DFT results

| crystal | symmetry | system | method | remark | result | observed |
|---|---|---|---|---|---|---|
| Au2MnZrSe4 | Fmm2, #42 | - | PBEsol+DMFT | - | calculated bandgap 1.09 eV | - |
| TaNb5Ru2 | I4/mmm | - | HSE06 | without LO-TO splitting | top zone-centre optical mode 254 1/cm | - |
| Ta5V | Cmmm, #65 | +2.25% (010) biaxial strain, out-of-plane dimension fixed | PBEsol | - | calculated bandgap 0.00 eV | - |
| Pt2CuGa | P4/mmm, #123 | - | HSE12s | - | calculated bandgap 0.00 eV | - |
| AlNi4Sb | F-43m | - | r2SCAN+rVV10 | - | formation energy from the elements -0.06 eV/atom | - |
| Mg6SO3Se2 | P1 | +2% biaxial strain in the (100) plane | r2SCAN | - | longest Mg–X distance (X = first-shell neighbor) 2.241 Å; ε_⊥ (normal to the (100) plane) -1.370 % | - |
| AgCu2AsTe4 | I-42m | -1.6% biaxial strain in the (001) plane | r2SCAN+D3(BJ) | - | average DOS within approximately ±0.2 eV of the Fermi level 0.206 states/eV per atom; strain energy E_s 2.667 meV atom⁻¹; average of the two in-plane principal stresses (tension taken as positive) -0.940 GPa | - |
| ordered In0.25Al0.75Te | P63mc, #186 | - | rVV10 | - | conduction-band effective mass 0.33 m_0 | - |
| CaMnF6 | R-3m, #166 | - | HSE06 | - | calculated bandgap 5.27 eV | - |
| Cu2In | C2/c, #15 | - | PBEsol | - | formation energy from the elements 0.05 eV/atom | Cu2In (η, P63/mmc): formation enthalpy -24 kJ/mol |
| MgCaO2 | R3m, #160 | pressure: 4 GPa | PBEsol | - | low-frequency dielectric constant 6.7 | - |
| Mg4ZnCdS6 | C2/m, #12 | pressure: 5 GPa | PBEsol | - | volume 16.6 Å^3/atom | - |
| MgPb3SnS5 | R3m | -2.4% uniaxial strain along [0001] | r2SCAN | - | calculated bandgap 0.51 eV | - |
| Cs2CaBr2I2 | I4/mmm, #139 | - | r2SCAN | - | calculated bandgap 4.77 eV | - |
| Ca4HfGe3O12 | P-1, #2 | - | DD-RSH-CAM | - | calculated bandgap 6.44 eV | - |
| Te | R-3, #148 | - | PET-OMAD-S (machine-learned potential) | - | Voigt–Reuss–Hill shear modulus 11.80 GPa; VRH-averaged elastic modulus E 30.31 GPa; ΔE (vs. P3121 phase) 18.82 meV atom⁻¹; Poisson's ratio (Hill) 0.284; speed of sound (longitudinal, polycrystalline) 2.465 km s⁻¹; transverse sound velocity v_t of the polycrystalline aggregate 1.354 km s⁻¹ | Te (P3121): shear modulus 16.7 GPa (polycrystal, 298 K), Young's modulus 41.3 GPa, longitudinal speed of sound 2610 m/s; Te (P3221): transverse speed of sound 1.41 km/s (polycrystal, 98% dense, ultrasonic pulse-echo); Te (hexagonal, P3121): Poisson's ratio 0.33 |